formula	space group	system	method	remark	result	lab value
TaFeLaBaO6	I-4	-1.6% uniaxial strain along [100]	DFT-PBEsol	-	lattice constant c 8.195 angstrom; mass per unit volume 7.878 g/cc; mean nearest-neighbour (NN) spacing 2.116 angstrom; min. O–1NN distance 1.988 angstrom; largest O–ligand distance in the first coordination shell 2.102 angstrom; ⟨ε_⊥⟩ 0.504 %	-
Cu4MgP2	R-3m	-1% uniaxial strain along [11-20]	DFT (r2SCAN)	-	lattice constant c 21.06 angstrom; mass per unit volume 5.930 g/cc; mean nearest-neighbour (NN) spacing 2.384 angstrom; min. Mg–1NN distance 2.814 angstrom; largest Mg–ligand distance in the first coordination shell 3.022 angstrom; ⟨ε_⊥⟩ 0.440 %	-
Ir3Ti2Sc2	R-3m	-1.5% uniaxial strain along [1-100]	DFT-PBEsol	-	lattice constant c 22.07 angstrom; mass per unit volume 10.62 g/cc; mean nearest-neighbour (NN) spacing 2.624 angstrom; min. Ir–1NN distance 2.563 angstrom; largest Ir–ligand distance in the first coordination shell 3.014 angstrom; ⟨ε_⊥⟩ 0.525 %	-
C10H7Sb3	P-1	at 1.5 GPa	rVV10	doubtful	lattice constant c 10.55 angstrom	-
Ag2SrS2	I41/amd	+1.5% uniaxial strain along [100]	hybrid DFT (HSE06)	-	lattice constant c 12.76 angstrom; mass per unit volume 4.976 g/cc; mean nearest-neighbour (NN) spacing 2.500 angstrom; min. S–1NN distance 2.379 angstrom; largest S–ligand distance in the first coordination shell 2.386 angstrom; ⟨ε_⊥⟩ -0.277 %	-
C2H7N3O2	P-1	at 3 GPa	r2SCAN+D3(BJ)	doubtful: two programs disagree under rVV10	lattice constant c 8.207 angstrom	C2H7N3O2 (P-1): a = 4.345, b = 6.295, c = 8.543 Å (single crystal, 293 K, single-crystal X-ray diffraction, on the paper's own axes)
Pb3Ge2Sn	I-4m2	-2.25% biaxial strain in the (001) plane	DFT (r2SCAN)	doubtful	lattice constant c 20.52 angstrom	-
Ir4Mg2SrSi4	I-42m	-2% uniaxial strain along [100]	DFT (r2SCAN)	-	lattice constant c 8.118 angstrom; mass per unit volume 8.660 g/cc; mean nearest-neighbour (NN) spacing 2.456 angstrom; min. Si–1NN distance 2.280 angstrom; largest Si–ligand distance in the first coordination shell 2.448 angstrom; ⟨ε_⊥⟩ 0.522 %	-
Al2Ti5C3	R-3m	+1% uniaxial strain along [11-20]	DFT (r2SCAN)	-	lattice constant c 48.43 angstrom; mass per unit volume 4.133 g/cc; mean nearest-neighbour (NN) spacing 2.254 angstrom; min. C–1NN distance 2.067 angstrom; largest C–ligand distance in the first coordination shell 2.201 angstrom; ⟨ε_⊥⟩ -0.179 %	unstrained Al2Ti5C3 (R-3m): a = 3.064, c = 48.23 Å (powder, X-ray diffraction)
In4GaAs2Sb3	I-4m2	+3% uniaxial strain along [100]	DFT (r2SCAN)	-	lattice constant c 30.82 angstrom; mass per unit volume 5.489 g/cc; mean nearest-neighbour (NN) spacing 2.713 angstrom; min. Ga–1NN distance 2.558 angstrom; largest Ga–ligand distance in the first coordination shell 2.596 angstrom; ⟨ε_⊥⟩ -0.838 %	-
Nb2VN3	R32	+1.6% uniaxial strain along [1-100]	DFT (r2SCAN)	-	lattice constant c 8.393 angstrom; mass per unit volume 7.537 g/cc; mean nearest-neighbour (NN) spacing 2.165 angstrom; min. V–1NN distance 2.167 angstrom; largest V–ligand distance in the first coordination shell 2.191 angstrom; ⟨ε_⊥⟩ -0.361 %	-
ZrHfB4	P6/mmm	-2% biaxial strain in the (10-10) plane	DFT (r2SCAN)	-	lattice constant c 6.893 angstrom; mass per unit volume 8.888 g/cc; mean nearest-neighbour (NN) spacing 2.025 angstrom; min. B–1NN distance 1.793 angstrom; largest B–ligand distance in the first coordination shell 1.836 angstrom; perpendicular strain ε_⊥ along the (10-10) normal 0.643 %	-
MnRe2O8 (manganese(II) perrhenate)	P-3m1	+1.5% biaxial strain in the (0001) plane	r2SCAN+rVV10	not the ground state; doubtful	lattice constant c 5.622 angstrom; mass per unit volume 5.421 g/cc; perpendicular strain ε_⊥ along the (0001) normal -4.946 %	unstrained MnRe2O8 (P-3m1): c = 6.075 Å (single crystal, 295 K, single-crystal X-ray diffraction); unstrained MnRe2O8 (phase not stated): density 5.12 g/cm³
ScNaS2	R-3m	+1.5% uniaxial strain along [11-20]	DFT-PBEsol	-	lattice constant c 19.57 angstrom; mass per unit volume 2.768 g/cc; mean nearest-neighbour (NN) spacing 2.638 angstrom; min. Na–1NN distance 2.837 angstrom; largest Na–ligand distance in the first coordination shell 2.849 angstrom; ⟨ε_⊥⟩ -0.361 %	unstrained ScNaS2 (R-3m): c = 19.744 Å (powder diffraction)
Ta3B2	P4/mbm	+1% uniaxial strain along [100]	DFT (r2SCAN)	-	lattice constant c 3.284 angstrom; mass per unit volume 14.78 g/cc; mean nearest-neighbour (NN) spacing 2.243 angstrom; min. Ta–1NN distance 2.448 angstrom; largest Ta–ligand distance in the first coordination shell 2.825 angstrom; ⟨ε_⊥⟩ -0.201 %	unstrained Ta3B2 (P4/mbm): density 15 g/cm³ (X-ray); unstrained Ta3B2 (tetragonal, P4/mbm): c = 3.284 Å
Fe2ThSi2	I4/mmm	-3.6% uniaxial strain along [100]	DFT (r2SCAN)	-	lattice constant c 9.671 angstrom; mass per unit volume 8.655 g/cc; mean nearest-neighbour (NN) spacing 2.405 angstrom; min. Fe–1NN distance 2.241 angstrom; largest Fe–ligand distance in the first coordination shell 2.278 angstrom; ⟨ε_⊥⟩ 1.165 %	unstrained Fe2ThSi2 (I4/mmm): a = 4.038, c = 9.82 Å (diffraction)
W2MnPtNi2	P4mm	+0.8% biaxial strain in the (100) plane	DFT-PBEsol	-	lattice constant c 11.32 angstrom; mass per unit volume 15.30 g/cc; mean nearest-neighbour (NN) spacing 2.619 angstrom; min. Ni–1NN distance 2.603 angstrom; largest Ni–ligand distance in the first coordination shell 2.677 angstrom; perpendicular strain ε_⊥ along the (100) normal -0.509 %	-
Au2TeBr6	R-3	-	rev-vdW-DF2	doubtful	lattice constant c 18.82 angstrom	-
SnAuCu	I4/mmm	+3.6% uniaxial strain along [100]	DFT (r2SCAN)	-	lattice constant c 12.60 angstrom; mass per unit volume 11.44 g/cc; mean nearest-neighbour (NN) spacing 2.672 angstrom; min. Au–1NN distance 2.622 angstrom; largest Au–ligand distance in the first coordination shell 2.971 angstrom; ⟨ε_⊥⟩ -1.056 %	-
Al4Au3La2Ge	P-4m2	-1% uniaxial strain along [100]	DFT (r2SCAN)	-	lattice constant c 10.44 angstrom; mass per unit volume 8.454 g/cc; mean nearest-neighbour (NN) spacing 2.714 angstrom; min. Au–1NN distance 2.502 angstrom; largest Au–ligand distance in the first coordination shell 2.615 angstrom; ⟨ε_⊥⟩ 0.323 %	-
TaP (tantalum phosphide)	I41md	-1.5% biaxial strain in the (100) plane	DFT (r2SCAN)	-	lattice constant c 11.25 angstrom; mass per unit volume 11.36 g/cc; mean nearest-neighbour (NN) spacing 2.510 angstrom; min. P–1NN distance 2.500 angstrom; largest P–ligand distance in the first coordination shell 2.525 angstrom; perpendicular strain ε_⊥ along the (100) normal 1.317 %	unstrained TaP (I41md): density 11.143 g/cm³ (X-ray); unstrained TaP (body-centred tetragonal, non-centrosymmetric, I41md): a = 3.32, c = 11.34 Å (single crystal, 300 K, x-ray diffraction)
Sr3Al2O6 (tristrontium aluminate)	I4/mmm	+2.4% biaxial strain in the (100) plane	DFT (r2SCAN)	-	lattice constant c 20.70 angstrom; mass per unit volume 4.707 g/cc; mean nearest-neighbour (NN) spacing 2.063 angstrom; min. Al–1NN distance 1.812 angstrom; largest Al–ligand distance in the first coordination shell 1.947 angstrom; perpendicular strain ε_⊥ along the (100) normal -2.340 %	-
GaNaSSe	P3m1	-	rev-vdW-DF2	doubtful	lattice constant c 8.613 angstrom	-
CO2 (carbon dioxide)	P42/mnm	-	HSE06+D3	-	lattice constant c 4.817 angstrom; mass per unit volume 1.613 g/cc; mean nearest-neighbour (NN) spacing 1.162 angstrom; min. C–1NN distance 1.162 angstrom; largest C–ligand distance in the first coordination shell 1.162 angstrom	CO2 (solid, Pa-3): density 1.6 g/cm³
Al5NiMn4	P4/mmm	+2% biaxial strain in the (100) plane	DFT (r2SCAN)	-	lattice constant c 17.81 angstrom; mass per unit volume 5.081 g/cc; mean nearest-neighbour (NN) spacing 2.620 angstrom; min. Al–1NN distance 2.494 angstrom; largest Al–ligand distance in the first coordination shell 2.791 angstrom; perpendicular strain ε_⊥ along the (100) normal -0.724 %	-
C4H7I2NS2	Cc	+1.6% uniaxial strain along [010]	DFT (r2SCAN)	doubtful: two programs disagree under PBEsol	lattice constant c 12.88 angstrom	C4H7I2NS2 (Cc): a = 16.121, b = 5.95, c = 13.105 Å (293 K, X-ray diffraction, on the paper's own axes)
Be2SSe	I-42d	-2% biaxial strain in the (100) plane	hybrid DFT (HSE06)	-	lattice constant c 9.787 angstrom; mass per unit volume 3.526 g/cc; mean nearest-neighbour (NN) spacing 2.120 angstrom; min. S–1NN distance 2.092 angstrom; largest S–ligand distance in the first coordination shell 2.096 angstrom; perpendicular strain ε_⊥ along the (100) normal 1.512 %	-
In5C3N	P63mc	+1.5% biaxial strain in the (10-10) plane	DFT (r2SCAN)	-	lattice constant c 25.72 angstrom; mass per unit volume 6.749 g/cc; mean nearest-neighbour (NN) spacing 2.204 angstrom; min. In–1NN distance 2.151 angstrom; largest In–ligand distance in the first coordination shell 2.507 angstrom; perpendicular strain ε_⊥ along the (10-10) normal -1.182 %	-
Ga4Ti2Er	I4/mmm	+0.5% biaxial strain in the (001) plane	DFT-PBEsol	doubtful: the cell may not be fully relaxed	lattice constant c 5.319 angstrom; min. Er–1NN distance 2.880 angstrom; largest Er–ligand distance in the first coordination shell 2.880 angstrom; perpendicular strain ε_⊥ along the (001) normal -0.871 %	unstrained Ga4Ti2Er (I4/mmm): a = 6.706, c = 5.47 Å (diffraction)
Al5CuRu4	P4/mmm	-3% uniaxial strain along [100]	DFT (r2SCAN)	-	lattice constant c 14.66 angstrom; mass per unit volume 7.652 g/cc; mean nearest-neighbour (NN) spacing 2.548 angstrom; min. Cu–1NN distance 2.596 angstrom; largest Cu–ligand distance in the first coordination shell 3.051 angstrom; ⟨ε_⊥⟩ 0.958 %	-
chalcopyrite CuGaTe2	I-42d	+1.5% uniaxial strain along [100]	hybrid DFT (HSE06)	-	lattice constant c 11.97 angstrom; mass per unit volume 5.806 g/cc; mean nearest-neighbour (NN) spacing 2.612 angstrom; min. Te–1NN distance 2.601 angstrom; largest Te–ligand distance in the first coordination shell 2.646 angstrom; ⟨ε_⊥⟩ -0.503 %	unstrained CuGaTe2 (chalcopyrite, I-42d): a = 6.013, c = 11.92 Å, density 5.99 g/cm³
Sn7S6Se	R-3	+0.75% biaxial strain in the (11-20) plane	DFT-PBEsol	-	lattice constant c 10.08 angstrom; mass per unit volume 5.397 g/cc; mean nearest-neighbour (NN) spacing 2.856 angstrom; min. S–1NN distance 2.840 angstrom; largest S–ligand distance in the first coordination shell 2.926 angstrom; perpendicular strain ε_⊥ along the (11-20) normal -0.700 %	-